W3Si2 [P4/mbm] by HSE06 → volume 14.2 Å³ per atom
Ba3Sr3Ir3Al2Ga [Cm, #8] by HSE06 → volume 35.1 Å³ per atom
RuPt2CoGe2 [P-6m2] by PBEsol → volume 13.7 Å³ per atom
BaAg2GeS3Se [P21, #4] by r2SCAN → volume 24.7 Å³ per atom
Si2HCl5 [P21/c, #14], P = 1.5 GPa by r2SCAN+D3(BJ) → volume 22.9 Å³ per atom
CsBi4Te6 [C2/m], +2% biaxial strain in the (100) plane by r2SCAN → volume 39.4 Å³ per atom [observed: unstrained CsBi4Te6 (C2/m): volume 36.49 Å³/atom (293 K, diffraction)]
PuRu2Si2 [Fmmm] by r2SCAN (remark: not the ground state) → volume 16.8 Å³ per atom
C8H10N2 [P21/c, #14], P = 8 GPa by r2SCAN+D3(BJ) → volume 6.6 Å³ per atom [observed: C8H10N2 (P21/c) at ambient pressure: volume 9.35 Å³/atom (295 K, diffraction)]
YPd5Al4 [P4/mmm, #123], uniaxially strained by -0.75% along [100] by r2SCAN+SOC → volume 15.4 Å³ per atom
Cr2Pd3Pt5 [Pm, #6], FM ordering by r2SCAN → volume 14.9 Å³ per atom
A15 Ti3Ir, uniaxially strained by +2% along [001] by HSEsol → volume 15.1 Å³ per atom [observed: unstrained Ti3Ir (Pm-3n): volume 15.64 Å³/atom (diffraction)]
lithium hexafluorohafnate (Li2HfF6) [P-31m, #162], P = 6 GPa by PET-OMAD-S (machine-learned potential) → volume 10.1 Å³ per atom [observed: Li2HfF6 (P-31m) at ambient pressure: volume 11.06 Å³/atom (293 K, diffraction)]